Cd2MgSeTe2 (space group #44) was studied in PBEsol, where its average volume per atom equals 31.5 Å3/atom.
Within r2SCAN, Ti3C2N (space group #164) (+0.8% uniaxial strain parallel to [1-100]) is found to have an average volume per atom of 10.0 Å3/atom.
Within r2SCAN, Sr4Sb2O (space group I4mm) (+2% uniaxial strain along [001]) is found to have an average volume per atom of 31.1 Å3/atom.
Mg5TaO6 (space group #12) was studied in r2SCAN (remark: doubtful: a missing or small moment may come from starting with too little spin, or none), where its average volume per atom equals 9.9 Å3/atom.
Cs2NaGaI4 (space group #10) was studied in PBEsol, where its average volume per atom equals 43.2 Å3/atom.
Within LAK, MgBe2As2 (space group P-3m1) is found to have an average volume per atom of 16.1 Å3/atom.
Within PET-OMAD-S (machine-learned potential), SnGeSeTe (space group #160) is found to have an average volume per atom of 26.3 Å3/atom.
Within PBEsol, CaGeO3 perovskite (space group Pnma) (-0.5% uniaxial strain along [001]) is found to have an average volume per atom of 10.4 Å3/atom. Experiment gives unstrained CaGeO3 (Pnma) a volume of 10.32 Å³/atom (diffraction).
Within MACE-MPA-0+D3(BJ) (machine-learned potential), AlIn3P2AsSb (space group #1) (+1% uniaxial strain parallel to [010]) is found to have an average volume per atom of 26.8 Å3/atom.
Within r2SCAN, BeS (space group #136) (+4.5% isotropic strain within the (001) plane) is found to have an average volume per atom of 16.2 Å3/atom.
Within PBEsol+D3, BiSeCl (space group #156) (remark: doubtful: it relaxed to a cell whose proportions differ from the given one's by over 8%) is found to have an average volume per atom of 28.1 Å3/atom.
Within MACE-MPA-0 (machine-learned potential), InAl2AsSb2 (space group #156) is found to have an average volume per atom of 29.6 Å3/atom.
Co2PdSn4 (space group #166) was studied in LDA, where its average volume per atom equals 18.1 Å3/atom.
Within PBEsol, TiPd7 (space group #225) is found to have an average volume per atom of 14.5 Å3/atom.
tetragonal SrRuO3 (space group #140) was studied in mBEEF, where its average volume per atom equals 12.2 Å3/atom. In the lab, SrRuO3 (Pnma) shows a volume of 12.08 Å³/atom (diffraction).
Within HISS+SOC, SrCO3 (space group C2/m) is found to have an average volume per atom of 13.4 Å3/atom. Experiment gives SrCO3 (Pnma) a volume of 12.76 Å³/atom (diffraction).
α-Bi2SeO5 was studied in r²SCAN+rVV10, where its average volume per atom equals 15.7 Å3/atom. Experiment gives Bi2SeO5 (Aem2) a volume of 15.91 Å³/atom (293 K, diffraction).
Within r2SCAN, PtCuGa4 (space group #123) is found to have an average volume per atom of 16.7 Å3/atom.
AlIn3 (space group #194) was studied in r2SCAN, where its average volume per atom equals 24.1 Å3/atom.
Li3VO4 (space group P-43m) was studied in LAK, where its average volume per atom equals 10.7 Å3/atom. When Li3VO4 (Pmn21) is measured, the volume is 10.65 Å³/atom (diffraction).
TaNb (space group #227) was studied in HSE12s, where its average volume per atom equals 18.0 Å3/atom.
SrCaMg3Ga (space group R3m) was studied in rMS-RPBEl, where its average volume per atom equals 28.5 Å3/atom.
Within BLYP, Sr2LuAsO6 (space group #225) is found to have an average volume per atom of 13.5 Å3/atom.
Within HSE06, BaIrNiCu (space group R3m) (+0.8% biaxial strain in the (0001) plane) is found to have an average volume per atom of 21.2 Å3/atom.
Within SevenNet-l3i5 (machine-learned potential), Pb2O3 (space group #14) (+1% uniaxial strain parallel to [100]) is found to have an average volume per atom of 16.4 Å3/atom. Experimentally, unstrained Pb2O3 (P21/c) has a volume of 15.28 Å³/atom (diffraction).
Within PBEsol, CdPdAu6 (space group #139) (under an applied pressure of 4 GPa) is found to have an average volume per atom of 16.5 Å3/atom.
In4AlP2N3 (space group #44) was studied in MS-PBEl, where its average volume per atom equals 18.3 Å3/atom.
Cu2AgVTe4 (space group #111) was studied in LDA, where its average volume per atom equals 25.1 Å3/atom.
Within r2SCAN, Hf7Ir (space group #139) is found to have an average volume per atom of 20.6 Å3/atom.
NaAcSbH (space group #187) (+1% uniaxial strain parallel to [0001]) was studied in r2SCAN, where its average volume per atom equals 23.9 Å3/atom.
Sr3Sc4O9 (space group R-3m) was studied in LDA, where its average volume per atom equals 13.1 Å3/atom.
NbRuCu2 (space group #123) was studied in r2SCAN, where its average volume per atom equals 13.6 Å3/atom.